{"formula": "tetragonal Sr₃CaLi₂", "sg": "P4/mmm", "xc": "BEEF-vdW", "DOS near EF (about ±0.2 eV) [states/eV per atom]": 1.086}
{"formula": "monoclinic Ga₂AlSbAs₂", "sg": "Cm", "xc": "DFT-LDA", "volume per atom [Å³ per atom]": 24.0}
{"formula": "tetragonal Ru₃CdSiGe", "sg": "I4/mmm", "xc": "PET-OMat-S (machine-learned potential)", "bulk modulus K [GPa]": 177}
{"formula": "rhombohedral In₃Al₂Sb₂As₃", "sg": "R3m", "case": "uniaxial strain ∥ [1-100]: +1%", "xc": "r2SCAN meta-GGA", "mean ε_trans [%]": -0.262}
{"formula": "Pt2CdGa", "sg": "P4/mmm", "xc": "LAK", "DOS near EF (about ±0.2 eV) [states/eV per atom]": 0.386, "mean magnitude of the group velocity on the Fermi surface [10⁵ m/s]": 6.689}
{"formula": "Nb5Sn", "sg": "Cmmm", "xc": "GGA-PBEsol", "formation energy [eV per atom]": -0.12}
{"formula": "Mg3Cu2In", "sg": "P4/mmm", "xc": "HSE12", "computed electronic band gap [eV]": 0.00}
{"formula": "monoclinic BaPbS₂", "sg": "Pm", "case": "at the lattice parameters of BaSnS₂", "xc": "GGA-PBEsol", "computed electronic band gap [eV]": 1.24}
{"formula": "monoclinic Ti₄MoWC₄", "sg": "Pm", "case": "(001) plane strained biaxially by +0.75%", "xc": "HSE06 hybrid DFT", "DOS near EF (about ±0.2 eV) [states/eV per atom]": 0.207, "E_strained − E_unstrained [meV/atom]": 2.230, "mean in-plane normal stress in the tension-positive convention [GPa]": 4.006}
{"formula": "trigonal CdHg₅Te₆", "sg": "P3m1", "case": "uniaxial strain ∥ [0001]: +1.6%", "xc": "GGA-PBEsol", "remark": "without LO-TO splitting", "ω_max(Γ) [cm⁻¹]": 145}
{"formula": "rhombohedral RbAuF₆", "sg": "R-3m", "xc": "HSE06 hybrid DFT", "remark": "without LO-TO splitting", "ω_max(Γ) [cm⁻¹]": 641}
{"formula": "GaAlB2P4", "sg": "Pm", "case": "-0.8% biaxial strain in the (100) plane", "xc": "MACE-MPA-0 (machine-learned potential)", "remark": "without LO-TO splitting", "ω_max(Γ) [cm⁻¹]": 536}
{"formula": "monoclinic Na₂YBiTe₄", "sg": "P2/m", "case": "(100) plane strained biaxially by +2%", "xc": "GGA-PBEsol", "softest optical mode frequency at q = 0 (negative if unstable) [cm⁻¹]": 34.87, "average high-frequency dielectric constant": 9.958, "isotropically averaged refractive index n(λ → ∞)": 3.156}
{"formula": "rhombohedral Al₂CO", "sg": "R-3m", "case": "at 6 GPa", "xc": "MS0", "volume per atom [Å³ per atom]": 9.6}
{"formula": "trigonal Sc₂AlN₃", "sg": "P-3m1", "case": "(0001) plane strained biaxially by +1.6%", "xc": "GGA-PBEsol", "E_strained − E_unstrained [meV/atom]": 8.373, "mean in-plane normal stress in the tension-positive convention [GPa]": 8.102}
{"formula": "orthorhombic InS", "sg": "Pnnm", "xc": "HSE06 hybrid DFT", "remark": "doubtful: the result may owe much to the strain of another method's geometry", "computed electronic band gap [eV]": 2.20, "observed": "band gap = 1.9 eV (single crystal, 300 K, optical measurements)"}